Calculated properties

formula, symmetry, experiment, functional, V/N [Å3/atom]
HfGeTe3, C2/m, -, r²SCAN+rVV10, 30.5
Rb3TaS4, Pnma, -, r²SCAN+rVV10, 31.5
SrMg2P2, P-3m1, -, r²SCAN+rVV10, 23.0
Rb3Bi2Cl9, P321, -, r²SCAN, 34.2
Hf3Zr3CoTe2, P-62m, -, r²SCAN+rVV10, 20.5
ordered K0.5Na0.5CaCO3F, P-3m1, -, r²SCAN, 13.2
NbSe2Br2, C2/m, "volume = 25.58 Å³/atom (293 K, diffraction)", r²SCAN+rVV10, 25.7
KLiO, Cmce, -, r²SCAN+rVV10, 14.2
BaP2O6, P1, "BaP2O6 (P212121): volume = 13.95 Å³/atom (293 K, diffraction)", r²SCAN, 15.2
ZnBe2Cl6, Ccce, -, r²SCAN+rVV10, 20.7
Tm2Ag4Zn3, Fmmm, -, r²SCAN, 18.0
ordered Ga0.5Al0.5ICl, Cmcm, -, r²SCAN+D4, 35.5
RbPH2S4, Fdd2, -, r²SCAN+rVV10, 23.6
Er6MgPb, Fm-3m, -, r²SCAN, 28.1
LiGaSiTe4, I-4, -, r²SCAN+rVV10, 30.4
Ag2TaNbO6, C2/m, -, r²SCAN, 14.3
LiAs3O4Cl2, P21, -, r²SCAN+rVV10, 16.2
ordered LiBr0.75Cl0.25, Pm-3m, -, r²SCAN+rVV10, 19.2
Cs2BrClF2, Cmmm, -, r²SCAN, 29.9
MgCdS2, P3m1, -, r²SCAN, 24.0
RaPbW2O8, C2, -, r²SCAN, 16.7
AgZnScS3, R3m, -, GGA-PBEsol, 20.5
ZrCl2, C2/m, ZrCl2 (R3m): volume = 21.33 Å³/atom (diffraction), r²SCAN+rVV10, 22.3
NaPbF3, R3c, -, GGA-PBEsol, 16.2
CaPb2F6, P-3m1, -, r²SCAN, 16.0
CsHBr2, C2/m, -, r²SCAN, 32.8
CsSCN, Pnma, volume = 26.31 Å³/atom (diffraction), r²SCAN+rVV10, 25.4
RaPdHg, P63/mmc, -, GGA-PBE, 31.5
CaBeSi, P4/nmm, -, r²SCAN, 18.1
Cs2ZrAsF3, P3m1, -, r²SCAN, 27.9
Mg3Ag, Fm-3m, -, r²SCAN, 19.6
Li2PdH4, I41/acd, -, r²SCAN+rVV10, 9.1